Computed values

crystal & symmetry & case & experimental value & functional & remark & result \\
\hline
B2 RuAl & - & (111) biaxial strain, ε = +2% & unstrained RuAl (Pm-3m): volume = 13.39 Å³/atom (diffraction) & rev-vdW-DF2 & - & volume 13.9 Å³ per atom \\
Sr$_{3}$Te$_{2}$O$_{9}$ & #167 & - & - & LDA & - & volume 12.9 Å³ per atom \\
YSc$_{2}$Ga$_{3}$N$_{6}$ & #156 & at 9 gigapascals & - & PBEsol & - & hole mass (harmonic mean over directions) 0.639 m_e \\
DyTaO4 & P2/c & -3% uniaxial strain along [010], other dimensions held & - & PBEsol & not the ground state & net moment 0.83 μB per atom \\